Computed values

When fergusonite lanthanum orthoniobate (C2/c, no. 15) (under biaxial strain of +2.4% in the (001) plane) is calculated with DFT (PBEsol) (remark: without LO-TO splitting), the highest zone-center phonon frequency is 788 cm-1. As measured, LaNbO4 (C2/c) has a highest zone-centre phonon of 803 cm⁻¹ (at room temperature, by Raman spectroscopy, on a polycrystal).
When VNIBr3 (P-1, no. 2) (in the unit cell of VNICl3) is calculated with r2SCAN+D3(BJ) (remark: without LO-TO splitting), the highest zone-center phonon frequency is 1063 cm-1.